First-principles data

Formula & Space group & System & measured & Method & Remark & Result \\
\hline
orthorhombic Hf₃Zr₂TiAg₆ & Cmm2, orthorhombic & - & - & HSE06 & - & formation energy per atom -0.09 eV per atom \\
monoclinic Zn₄HgO₅ & C2/m, monoclinic & - & - & PBEsol & - & D(E) averaged from about 0.2 eV below to about 0.2 eV above E_F 0.106 states/eV per atom \\
trigonal MnSeTe & P3m1, trigonal & - & - & r2SCAN & - & net magnetic moment μ 1.02 Bohr magnetons per atom \\
LaCoO3 & R-3c & - & formation enthalpy = -1232 kJ/mol (powder, 298.15 K, acid solution calorimetry) & r2SCAN & - & formation energy per atom -2.60 eV per atom \\
monoclinic CrMnSe₄ & C2/m, monoclinic & - & - & rev-vdW-DF2 & - & D(E) averaged from about 0.2 eV below to about 0.2 eV above E_F 0.405 states/eV per atom; spin polarisation near the Fermi level 51.48 %; maximum site-projected spin moment 2.943 μ_B \\
monoclinic Ge₇Se₆Te & C2/m, monoclinic & - & - & LDA & doubtful: it includes the strain energy of another functional's geometry & formation energy per atom -0.20 eV per atom \\
In3As2Sb & P31m & - & - & PET-OMat-S+D3(BJ) (machine-learned potential) & - & formation energy per atom -0.11 eV per atom \\
orthorhombic LaAuO₂ & Pnnm, orthorhombic & - & - & optB88-vdW & - & effective mass of electrons 0.45 m_0 \\
cubic perovskite CaTiO₃ & - & - & CaTiO3 (perovskite, Pnma): band gap = 3.5 eV (approximate) & HSE06 & - & theoretical band gap E_g 3.42 eV \\
tetragonal Sc₄ZrZn₅ & P4/mmm, tetragonal & - & - & HSE12s & - & volume 19.0 A^3/atom \\
rhombohedral YNiCuZn & R3m, rhombohedral & uniaxially strained by -1% along [11-20] & - & CHGNet 0.3.0 (machine-learned potential) & - & volume 17.1 A^3/atom \\
cubic ZrPdAuIn & F-43m, cubic & (111) biaxial strain, ε = +2% & - & MACE-MPA-0 (machine-learned potential) & - & volume 19.5 A^3/atom \\
trigonal In₅Ga₂ScN₈ & P3m1, trigonal & - & - & MACE-MPA-0 (machine-learned potential) & - & frequency of the lowest Γ-point optical mode (negative values denote imaginary frequencies) 36.86 1/cm \\
ε-Cu₃Sn & Pmmn, orthorhombic & under +1.5% shear between [010] and [100] & - & r2SCAN & - & D(E) averaged from about 0.2 eV below to about 0.2 eV above E_F 0.258 states/eV per atom; strain energy 0.666 meV per atom; shear stress component 0.975 GPa \\
Cu2PbGeS2Se2 & C2 & - & - & MACE-MPA-0 (machine-learned potential) & - & volume 22.8 A^3/atom \\
orthorhombic Pt₅Ti₂Al₇ & Cmmm, orthorhombic & - & - & r2SCAN & - & theoretical density 10.15 g/cm³; average nearest-neighbor distance 2.700 angstrom; lattice parameter a 3.981 angstrom; b lattice parameter 28.09 angstrom; lattice constant c 3.686 angstrom; ⟨d_NN⟩ (Ti site, 12-fold coordination) 2.758 angstrom \\
Cu2CdSnSe4 & I-4 & on the lattice of Cu2ZnSnSe4 & unstrained Cu2CdSnSe4 (I-42m): band gap = 0.96 eV & HSE06 & - & theoretical minimum direct band gap 0.839 eV \\
trigonal NiAuAgIn₂ & P3m1, trigonal & - & - & PET-OMat-S (machine-learned potential) & - & Voigt–Reuss–Hill shear modulus 19.11 GPa; VRH Young's modulus 53.34 GPa; C11 108.2 GPa; C12 84.02 GPa; C13 58.23 GPa; C33 151.9 GPa \\
rhombohedral Au₅In & R32, rhombohedral & - & - & AM05 & - & D(E) averaged from about 0.2 eV below to about 0.2 eV above E_F 0.299 states/eV per atom \\
KRb3Li4Te4 & Pmm2 & - & - & PBEsol & - & volume 30.9 A^3/atom \\
cubic Ba₂RuCoO₆ & Fm-3m, cubic & - & - & PBEsol+SOC & - & D(E) averaged from about 0.2 eV below to about 0.2 eV above E_F 0.874 states/eV per atom; maximum site-projected spin moment 2.690 μ_B; largest orbital moment magnitude on any atom 0.133 μ_B \\
WFeB2 & Pnma & - & - & PBEsol & - & volume 9.1 A^3/atom \\
Sn4Se3SC4N4F4 & Pm & +1.5% biaxial strain in the (001) plane, other dimensions held & - & GW (G0W0 from PBEsol) & - & theoretical band gap E_g 3.89 eV \\
LaNiO6Br & P312 & on the lattice of LaNiO6I & - & LDA+U & - & net magnetic moment μ 0.22 Bohr magnetons per atom \\